With LDA, we obtain for MgCdGe2O6 (R3) a computed bandgap of 2.69 eV. Calculations on ordered W0.5Mo0.5SSe (P-6m2) ((0001)-plane biaxial strain: +1.5%) with PBE+D3(BJ) yield a lowest q = 0 optical phonon frequency ν_opt (minus sign if imaginary) of 30.56 cm-1. With LDA, we obtain for Ge5Si3C2 (Cm) a D(E) averaged from about 0.2 eV below to about 0.2 eV above E_F of 0.061 states/eV per atom. Calculations on RuPBr (P-6m2) (under an applied pressure of 0.5 GPa) with LDA (remark: doubtful) yield a cell volume per atom of 17.8 Å³ per atom. With SCAN, we obtain for LiHTaNbO6 (R3) (remark: doubtful) an electron effective mass of 1.81 m₀. Calculations on rutile TiO2 (P4_2/mnm) with LAK (remark: doubtful: it includes the strain energy of another functional's geometry) yield an energy relative to the P21/c phase of -58.53 meV/atom. Calculations on a 2D form of Ge2PBr with LDA (remark: without LO-TO splitting) yield a highest phonon wavenumber at q = 0 (without LO–TO splitting) of 378 cm-1. Calculations on InAl2 (I4/mmm) (at 4 GPa) with PET-OMat-S (machine-learned potential) yield a cell volume per atom of 19.0 Å³ per atom. With GGA-PBE, we obtain for Sc10FeSnGe6 (P-31m) a cell volume per atom of 19.7 Å³ per atom. With GGA-PBEsol, we obtain for TiNbCu3 (I4mm) ((001)-plane biaxial strain: +1.5%) a length of lattice vector a of 3.121 Å, a cell parameter along the c axis of 14.16 Å, a density of 7.981 g/cc, an average nearest-neighbor distance of 2.569 Å, a minimum first-shell distance around Cu of 2.518 Å and a distance from copper to the furthest atom in its first coordination sphere of 3.151 Å. With LDA, we obtain for TaPtSi (F-43m) (at 16 GPa) a computed bandgap of 0.00 eV. Calculations on Si2CGe (P3m1) with vdW-DF yield a D(E) averaged from about 0.4 eV below to about 0.4 eV above E_F of 0.227 states/eV per atom. With MACE-MPA-0 (machine-learned potential), we obtain for Zn2HgSeTe2 (I-4m2) (in the unit cell of Cd2HgSeTe2) an elastic tensor component C44 of 16.91 GPa, a Poisson's ratio (Hill) of 0.232, an aggregate compressional wave velocity V_P of 2.892 km s⁻¹, a transverse elastic wave velocity in the polycrystal of 1.709 km s⁻¹ and an elastic-constant Debye temperature T_D of 173.0 K. Calculations on MgO (F-43m) with r²SCAN yield a cell volume per atom of 11.8 Å³ per atom. In the lab, MgO (Fm-3m) shows a volume of 9.34 Å³/atom (diffraction). Calculations on HfTi3Si2Ge2 (Pm) (+1% uniaxial strain along [100]) with PET-OMAD-S (machine-learned potential) yield a cell volume per atom of 15.7 Å³ per atom. Calculations on LaSO (Cmce) (-0.75% uniaxial strain along [100]) with PBEsol+D3(BJ) yield an electron effective mass of 0.63 m₀. Calculations on LaTaO4 (P2/c) (-0.5% uniaxial deformation along [001]) with r²SCAN yield a length of lattice vector a of 5.328 Å, a unit cell dimension b of 5.733 Å, a cell parameter along the c axis of 5.452 Å, a density of 7.705 g/cc, an average nearest-neighbor distance of 2.002 Å and a minimum first-shell distance around Ta of 1.868 Å. With GGA-PBE, we obtain for β-Ge3N4 (P6_3/m) a cell volume per atom of 13.0 Å³ per atom. With GGA-PBEsol, we obtain for CsFeTe2 (C2/c) a total magnetic moment per atom of 0.00 μB/atom. Calculations on HfSiO4 (F-43m) with GGA-PBE yield an electron effective mass of 0.64 m₀. With PET-OMat-S (machine-learned potential), we obtain for ScMoGa2 (Pmm2) a cell volume per atom of 17.4 Å³ per atom. With PET-OMAD-S (machine-learned potential), we obtain for TaVGe2Si2 (Cm) a cell volume per atom of 14.3 Å³ per atom. Calculations on Mg3Na2P2S (P4/mmm) with r²SCAN yield a density of 2.340 g/cc, an average nearest-neighbor distance of 2.617 Å, a length of lattice vector a of 3.858 Å, a cell parameter along the c axis of 10.15 Å and a mean distance d_avg of the 12 nearest atoms from the Na site of 2.978 Å. Calculations on Li8S3O (Pm-3m) (biaxially strained by +2.25% in the (001) plane, cell otherwise fixed) with PBEsol+D3(BJ) yield an E_strain of 5.197 meV/atom and a half-trace of the in-plane stress tensor (compression negative) of 2.742 GPa. Calculations on NiAs-type MoN (P63/mmc) (+1.5% uniaxial strain along [1-100]) with PW91 yield a computed bandgap of 0.00 eV. Measurements on unstrained MoN (phase not stated) find a band gap of 0 eV (a metal, no gap). Calculations on MnZnO3 (R32) ((0001)-plane biaxial strain: -3%) with PET-OMat-S (machine-learned potential) yield a cell volume per atom of 9.9 Å³ per atom. With SevenNet-l3i5 (machine-learned potential), we obtain for B2 CoFe (Pm-3m) (remark: without LO-TO splitting) a highest phonon wavenumber at q = 0 (without LO–TO splitting) of 176 cm-1. With r²SCAN, we obtain for CrAl3 (Pm-3m) (remark: without LO-TO splitting) a highest phonon wavenumber at q = 0 (without LO–TO splitting) of 363 cm-1. With GGA-PBEsol, we obtain for InGaAl4N6 (Cm) (-2.25% uniaxial deformation along [100]) a length of lattice vector a of 11.48 Å, a unit cell dimension b of 3.198 Å, a cell parameter along the c axis of 7.614 Å, a density of 4.625 g/cc, an average nearest-neighbor distance of 1.904 Å and a minimum first-shell distance around Al of 1.851 Å. Calculations on LaLuAl2O6 (Pmma) (-3.6% biaxial strain in the (010) plane, other dimensions held) with SevenNet-0 (machine-learned potential) yield an E_strain of 42.98 meV/atom and a half-trace of the in-plane stress tensor (compression negative) of -19.61 GPa. With r²SCAN, we obtain for Rb3LiMnO4 (C2/c) a total magnetic moment per atom of 0.33 μB/atom. With PET-OMat-S (machine-learned potential), we obtain for Pb2FeNbO6 (P4/mmm) a cell volume per atom of 13.3 Å³ per atom.